* Ti4NbC2N3 (R3m), oxygen-on-nitrogen substitution (O_{N}) (site 1 of 3), 16.7% O: r2SCAN lattice constant a 3.058 Å, lattice constant c 37.36 Å, mean distance from the doped site to its 6 nearest neighbours 2.232 Å, change in volume per atom 0.515 %
* W2CSi (P-6m2): PBEsol lattice constant a 2.971 Å, lattice constant c 6.505 Å, density 13.62 g/cm³, mean distance to the nearest neighbour 2.289 Å, mean distance from W to its 3 nearest neighbours 2.209 Å
* HfTiO4 (P21/c): PBE lattice constant a 5.651 Å, lattice constant b 4.768 Å, lattice constant c 5.667 Å, density 6.887 g/cm³, mean distance to the nearest neighbour 1.986 Å, β of the conventional cell 113.5 °; vs expt.: HfTiO4 (Pbcn): density = 7.21 g/cm³
* tetragonal BaFe2As2 (I4/mmm): PBE (remark: doubtful) lattice constant a 3.963 Å, lattice constant c 12.59 Å, density 6.701 g/cm³, mean distance to the nearest neighbour 2.538 Å, shortest distance between two atoms 2.320 Å; vs expt.: a = 3.963, c = 13.022 Å (powder XRD)
* PbSnSTe (R3m), gallium-on-lead substitution (Ga_{Pb}), 25% Ga: PBE lattice constant a 4.355 Å, lattice constant c 21.30 Å, mean distance from the doped site to its 6 nearest neighbours 2.952 Å, change in volume per atom -2.378 %
* Ta2VO6 (P42/mnm): PBE lattice constant a 4.816 Å, lattice constant c 9.111 Å; vs expt.: a = 4.667, c = 9.129 Å (diffraction)
* indium bromide InBr (Cmcm): PBE lattice constant a 4.629 Å, lattice constant b 12.69 Å, lattice constant c 4.664 Å; vs expt.: a = 4.46, b = 12.39, c = 4.73 Å (diffraction, on the paper's own axes)
* lead tin sulfide Pb4SnS5 (Immm), lithium-on-lead substitution (Li_{Pb}) (site 2 of 2), 25% Li: r2SCAN lattice constant a 4.030 Å, lattice constant b 5.794 Å, lattice constant c 20.68 Å, mean distance from the doped site to its 6 nearest neighbours 2.833 Å, change in volume per atom -8.023 %
* Mg2SnPBr3 (P4/mmm): r2SCAN lattice constant a 5.619 Å, lattice constant c 5.681 Å, density 4.056 g/cm³, mean distance to the nearest neighbour 2.809 Å, mean distance from Mg to its 6 nearest neighbours 2.820 Å
* bismuth antimonide BiSb3 (R3m), tin-on-antimony substitution (Sn_{Sb}) (next to 6 Sb), 1 in 21: PBEsol lattice constant a 4.355 Å, lattice constant c 22.74 Å, mean distance from the doped site to its 6 nearest neighbours 3.098 Å, change in volume per atom -0.014 %
* lithium silver selenide LiAgSe (P2_1): PBEsol lattice constant a 4.114 Å, lattice constant b 7.873 Å, lattice constant c 6.760 Å, density 5.881 g/cm³, mean distance to the nearest neighbour 2.636 Å, β of the conventional cell 91.55 °
* Sr4SSe3 (R-3m): PBE lattice constant a 4.412 Å, lattice constant c 43.26 Å
* Cs2Rb2Cl3Br (Pmm2), under +0.8% of biaxial strain in the (100) plane ({110} on the underlying tetragonal axes): PBE lattice constant a 5.834 Å, lattice constant b 5.921 Å, lattice constant c 8.395 Å
* SnSi3C4 (R3m), In substituting for Sn, 1 in 4: PBE lattice constant a 3.211 Å, lattice constant c 32.02 Å, mean distance from the doped site to its 4 nearest neighbours 2.149 Å, change in volume per atom -0.186 %
* InGaPSb (P3m1), under +2% of biaxial strain in the (0001) plane (on the ordered crystal's own axes): PBE lattice constant a 4.359 Å, lattice constant c 7.104 Å
* strontium silver arsenide SrAgAs (P6_3/mmc), lead-on-silver substitution (Pb_{Ag}), 1 in 8: r2SCAN lattice constant a 4.564 Å, lattice constant c 8.592 Å, mean distance from the doped site to its 3 nearest neighbours 2.846 Å, change in volume per atom 3.676 %